First-principles data

With r2SCAN+rVV10, we obtain for the reaction Si-CH3 + H2O → Si-OH + CH4 of one molecule with one Si-CH3 bond in Si27C18O45H54 model of organosilicate glass (SiCOH) with a methyl-to-silicon ratio of 2:3 (at the bond with the lowest transition state found) (remark: barely checked against measurements; the glass is a bond-switching model; probably about 0.2 eV too low, to judge by coupled cluster on molecules) a ΔE‡ relative to the molecule's lowest minimum beside the bond of 1.97 eV.
With HSE06 on r2SCAN+rVV10 geometries, we obtain for HfO2 (monoclinic, P21/c) (clamped to the polar phase's (001) plane at -3% biaxial strain, in its own lowest orientation) (remark: not checked against measurements) an energy above the polar Pca2_1 film of -58.9 meV per formula unit.
Calculations on O at an interstitial site in amorphous Ga-Zn oxide (Ga:Zn = 2:1 at. ratio) (at a site where it rests at charge 0 as a peroxide ion, with O bonded to Ga at 1.89 Å, Ga at 2.00 Å, Zn at 2.45 Å, and O bonded to Zn at 1.97 Å, Ga at 2.07 Å, Fermi level at the conduction band minimum, against ½O2) with HSE06 (remark: a learned potential made the glass; not checked against measurements, and a related check on crystals missed; a single hole may be bound too weakly; one site in one model) yield a formation energy at charge -1 of 0.19 eV.
Calculations on Al on Sn's site next to a vacancy of O in rutile SnO2 (P42/mnm) (in its lowest form at each charge) with r2SCAN (remark: not checked against measurements) yield a minimum principal component of the elastic dipole tensor, charge state +1, Fermi level at the valence band maximum (positive for expansion) of -20.1 eV, a middle eigenvalue of the elastic dipole tensor, charge state +1, E_F at the valence band maximum (positive for lattice expansion) of -8.9 eV and a largest principal value of the elastic dipole tensor in charge state +1 with the Fermi level at the VBM (positive for lattice expansion) of 3.3 eV.
Calculations on the isolated neutral He–Mo diatomic system (lowest electronic state found, head-on collision, by centre-of-mass energy) with scalar-relativistic r2SCAN (remark: not checked against measurements) yield a classical turning point at 1000 eV of 0.2626 angstrom and a classical turning point at 3000 eV of 0.1477 angstrom.
Calculations on a single Cu adatom on Ta(110) with Al in a quarter of its top layer with r2SCAN+rVV10 (remark: the added element's arrangement is assumed) yield an adatom–Ta bond length (shortest) at the most stable site of 2.55 angstrom, a height h at the preferred adsorption site, above the top atom of the clean surface of 1.67 angstrom, a net Bader charge at the lowest-energy adsorption site of -0.60 e and a magnitude of the Hirshfeld atomic spin population N↑ − N↓ of the adatom at the minimum-energy site of 0.00 μ_B.
With LAK on r2SCAN geometries, we obtain for a Ga atom (bonded to 4 O; 3.64 Å from the defect) at an O vacancy holding two H (charge +2; as one H on metal and a hydroxyl; the missing O was bonded to 2 In and 1 Zn; nearest metals In at 2.0 Å, Zn at 2.5 Å, Zn at 2.8 Å, Zn at 3.7 Å and Ga at 4.0 Å) in a-InGaZnO4 at a low density of 4.75 g/cm³ (remark: such values missed their lab check; a learned potential made the glass; includes a lasting rearrangement of the glass) a C_Q(⁷¹Ga) of -11.6 MHz.
With PBEsol on HSE06 geometries, we obtain for B on Al's site in wurtzite AlN (P63mc) (charge +1, spin 1/2, about Cs symmetry, nucleus: Al with 4 N at 1.86 to 1.88 Å, 1.88 Å from the atom with the most spin, mean of 2 alike) a net unpaired spin inside the atomic Voronoi polyhedron of 0.002 electrons.
With PBEsol, we obtain for the Σ11 (332)[1-10] symmetric tilt grain boundary in CsCl-type RhAl (remark: not checked against measurements) a grain boundary energy of 1.524 J m-2.
With PBEsol, we obtain for perovskite SrTiO3 with 1 Ti replaced by Hf in a supercell of 4 formula units ((001) film clamped to the lattice of SrVO3, space group P4, pseudocubic axes a ≤ b) (remark: not checked against measurements; for one orientation of the dopants; omits the quantum motion that keeps real SrTiO3 non-polar; includes local shifts around the defects) a mean Ti polar displacement ⟨u_a⟩ of 0.000 angstrom, an average polar displacement of Ti along b of 0.000 angstrom and an average Ti polar off-centering along c of 0.125 angstrom.
Calculations on H_S defect in a free-standing 1T-ZrS2 monolayer with HSE06 yield a stable charge state at midgap Fermi level of 1 e, an upper limit of the stable charge-state range of 1 e and a q_min (stable charge states) of 0.00 e.
With r2SCAN, we obtain for Al3Pd2La (No. 191) a lattice parameter a of 5.503 angstrom and a unit-cell parameter c of 4.253 angstrom. Experimentally, it has a = 5.508, c = 4.227 Å (diffraction).
With r2SCAN+rVV10, we obtain for the reaction [I]* + HfCl4 → Cl* + [I]HfCl3 at a full inhibitor layer of iodoethane (bound by EtI → C2H5* + I*; 2.7 per nm²) on clean Cu(111) (1.48 nm² cell) (remark: not checked against measurements; from a constrained structure, not a true saddle; the products lie above the transition state; the top may be a constrained point on the way into the layer) an E_TS relative to the separated reactants of -0.28 eV.
With HSE06, we obtain for Hg on Ga's site in β-Ga2O3 (C2/m) (in its lowest form at each charge) (remark: not checked against measurements) a relaxation volume (charge state -1, electron reservoir at the VBM) of 13.9 Å³, a relaxation volume for q = -1, E_F at the CBM of 6.5 Å³, a strain derivative of the defect formation energy, dE_f/dε, for biaxial tension in the (001) plane, q = -1, E_F at the VBM of -252 meV/% and a formation energy change per unit tensile strain under [100] uniaxial stress, q = -1, E_F at the valence band maximum of -51 meV/%.
With RPBE at r2SCAN's lattice, we obtain for Ge on Si's site next to interstitial C in diamond cubic Si (Fd-3m) (charge +1, Cs symmetry, local vibrational mode: the highest of 2) a harmonic mode frequency ω (64-site supercell, Brillouin zone sampled at one point) of 883 cm^-1.
Calculations on the reaction Mo(CH2CHCHCH2)3(g) + 8 O2(g) → Mo(s) + CH2CHCHCH2(g) + 8 CO2(g) + 6 H2(g) with ωB97M(2) with measured sublimation enthalpies (remark: the same calculation in ωB97M-V missed its lab check) yield a reaction enthalpy ΔH at T = 298 K of -34.24 eV.
With LDA, we obtain for a rutile-based superlattice of TiO2 and SnO2 layered parallel to the (001) plane (5 and 1 cation planes in turn, stress-free, space group Cmcm, the ideal rutile cell's axes a ≤ b, single domain at 0 K and fixed strain) (remark: the same calculation in r2SCAN+rVV10 missed its lab check; the rutile cell can't hold a distortion that may lower it; undoped rutile TiO2 comes out much too soft) a directionally averaged static relative permittivity ε_r of 225, a static ε_r normal to the layers of 218, a static dielectric constant along a of 229, a b-axis static k value of 229 and a static permittivity parallel to the c axis of 218.
Calculations on hydrolysis of Si(OH)3–OSi(OH)F2 (a cluster mimicking SiO2) at the Si–O bond promoted by H3PO4(aq) (3 further explicit waters, etchant at 1 mol/L, associative path) with ωB97M-V/SMD//B3LYP-D4 (remark: this method missed its lab check; in ωB97M-V/SMD it lies below a neighboring minimum, so is no barrier from that side) yield a free energy of the Si–O bond-forming transition state TS1 relative to the isolated reactants at 25 °C of 38.2 kJ mol⁻¹, a free energy of the hydrogen-transfer transition state TS2 with respect to the isolated reactants at 25 °C of 72.1 kJ mol⁻¹ and a G(TS3, Si-O breaking + H transfer) − G(separated reactants) at 25 °C of 66.0 kJ mol⁻¹.
With r2SCAN+rVV10, we obtain for the band of the O-H stretch of hydrogen-bonded OH bonded to Si (the 2nd highest in wavenumber of 3 such; one mode per cell) at the reacting site before the step O-H* + SiMe3Cl → O-SiMe3* + HCl on OH-terminated amorphous SiO2 (4.1 OH nm⁻²) (1.5 nm² cell) (remark: not checked against measurements; one small patch, and a learned potential made the glass) an out-of-plane IR intensity per cell of 0.2 km/mol.
With B2GP-PLYP-D3(BJ)//ωB97X-D3(BJ), we obtain for the gas-phase dissociative electron attachment e⁻ + CuCl(PMe3) → Cu(PMe3) + Cl⁻ (remark: not checked against measurements) a thermochemical threshold E_th(0 K) of 1.69 eV.
With r2SCAN+rVV10//rev-vdW-DF2, we obtain for Ru(CH2C(CH)CH2)(cymene) adsorbed on Ru(0001) (cymene: p-cymene) (remark: the same calculation in rev-vdW-DF2 missed its lab check) a formation energy E_f with respect to solid ruthenium and gaseous CH4 and H2 of 11.52 eV.
With r2SCAN+rVV10, we obtain for a shorted capacitor of wurtzite AlN (0001) between Hf-ended HfN(111) electrodes (8 cation planes thick, rock-salt HfN strained to fit the film, abrupt single-domain model) (remark: this method missed its lab check; includes any change in the interface's bonding) an n-type SBH difference between polarization states (away from minus toward the electrode) of -1.64 eV, an electron barrier change ΔΦ_n upon switching, scaled to the thick-film limit (polarization away from the electrode minus toward it) of -1.55 eV and a λ_eff of -0.051 angstrom.
Calculations on the ligand transfer O* + NbF5 → O-NbF4* + F*, which hands F to a top Al atom (originally bonded to 3 O) on bare amorphous Al2O3 (1.11 nm² cell) with RPBE//r2SCAN+rVV10 (remark: not checked against measurements; a higher saddle may lie on the way; a ligand has nearly transferred in the adsorbed state; one patch of a glass that a learned potential made; other bonds change too) yield an intrinsic activation energy (relative to the adsorbed reactant) of 0.31 eV and an overall activation energy, taken as the largest climb from any state to a later one of 0.41 eV.
Calculations on interstitial Zr diffusion in zinc-blende boron nitride (path: the lowest for long-range travel, charge +2) with PBEsol (remark: not checked against measurements) yield a lowest principal value of the elastic dipole difference, saddle point minus orientation-averaged ground state (positive = expansive) of -15.9 eV, an intermediate principal value of the saddle-point elastic dipole tensor relative to the orientation-averaged ground state (positive = expansive) of -5.5 eV and a largest eigenvalue of ΔP_ij = P_ij(saddle) − ⟨P_ij(ground state)⟩ averaged over orientations (positive for lattice expansion) of 7.7 eV.
Calculations on Al(CH3)F2(ads) → Al(CH3)F(ads) + F(ads) on the W(110) surface with rev-vdW-DF2 (remark: this method missed its lab check) yield an activation barrier relative to the adsorbed reactant of 0.63 eV and a transition-state energy relative to the gas-phase reactant of -1.22 eV.
With scalar-relativistic r2SCAN, we obtain for the isolated neutral Nb–Os diatomic system (lowest electronic state found, the interaction energy over the bare nuclei's repulsion) (remark: not checked against measurements) a screening function at r = 0.8 Å of 0.0113, a screening function at r = 0.9 Å of 0.00753 and a screening function at r = 1 Å of 0.00496.
Calculations on dichlorobis(cyclopentadienyl)hafnium adsorbed on hydroxylated monoclinic ZrO2(-111), with 4.5 bridging OH per nm² (1.33 nm² cell) with r2SCAN+rVV10 (remark: includes a rearrangement of the surface) yield a d_min(Hf_molecule–O_surface) of 2.11 angstrom, a d_min(Cl_molecule–Zr_surface) of 2.67 angstrom, a d_min(Cl_molecule–H_surface) of 2.19 angstrom, an adsorption-induced elongation of the molecule's longest-stretched Hf-Cl bond of 13 % and an adsorbate net charge from Bader analysis of -0.02 e.
Calculations on the band of the antisymmetric N-H stretch of weakly hydrogen-bonded NH2 bonded to Ga (6 modes per cell) on (NH2 + H)/GaN(10-10) at full coverage (one NH2 atop each surface Ga, one H atop each surface N) (1.0 nm² cell) with PBEsol yield a mean harmonic wavenumber weighted by IR intensity of 3434 cm^-1.
Calculations on the gas-phase dissociative electron attachment e⁻ + GeCl2(OtBu) → GeCl(OtBu) + Cl⁻ with r2SCAN-D4//ωB97X-D3(BJ) (remark: not checked against measurements) yield a thermochemical threshold E_th(0 K) of -1.46 eV.
Calculations on HfCl4 adsorbed on a full inhibitor layer of butanoic acid (bound by nPrCOOH + NH2* → C4H7O2* + NH3; 4.3 per nm²), less one molecule per cell, on non-crystalline Si3N4 with 4.3 surface NH2 and 4.3 surface NH per square nanometer (1.16 nm² cell) with transition-state theory on r2SCAN+rVV10 (remark: not checked against measurements; one patch of a glass that a learned potential made; the slab has a lower form; with estimated vibrations) yield a molecular desorption activation energy from the local Arrhenius slope at 250 °C of 1.52 eV, a log10 of the prefactor of molecular desorption in s⁻¹ at 250 °C of 17.8, a 150 °C rate constant for desorption as the intact molecule, as log10(k/s⁻¹) of -0.3, a 250 °C rate constant for desorption as the intact molecule, as log10(k/s⁻¹) of 3.2 and a 350 °C rate constant for desorption as the intact molecule, as log10(k/s⁻¹) of 5.5.
Calculations on the dissociation of MoO2Cl* into MoOCl* and O* on Si-terminated hexagonal MoSi2(10-11) with harmonic transition-state theory on optB88-vdW//rev-vdW-DF2 (remark: the same calculation in rev-vdW-DF2 missed its lab check on barriers; only an estimate, as no saddle converged) yield a log10 k_fwd (s⁻¹) at 200 °C of 5.6, a log10 k_fwd (s⁻¹) at 300 °C of 6.8, a log10 k_fwd (s⁻¹) at 400 °C of 7.7 and a log10(k_rev/s⁻¹) at 300 °C, per site at unit coverages of 6.8.
With HSE06 + transition-state theory with a kT/h prefactor, we obtain for a regular Si-Si bond near the interface of Si4O5N2 on Si(001) (1.0 Å into the Si from interface 1, total charge +1, reaction: among the atoms of Si-H-Si, a step that breaks Si-H and Si-H and forms Si-Si and O-H) (remark: one path at one site in one model; a more direct path may be much lower; the products have a lower arrangement; not checked against measurements) a log10 k_−1 (k_−1 in s⁻¹, reverse step, ZPE-corrected) at 125 °C of 6.1 and a log10 k_−1 (k_−1 in s⁻¹, reverse step, ZPE-corrected) at 400 °C of 9.1.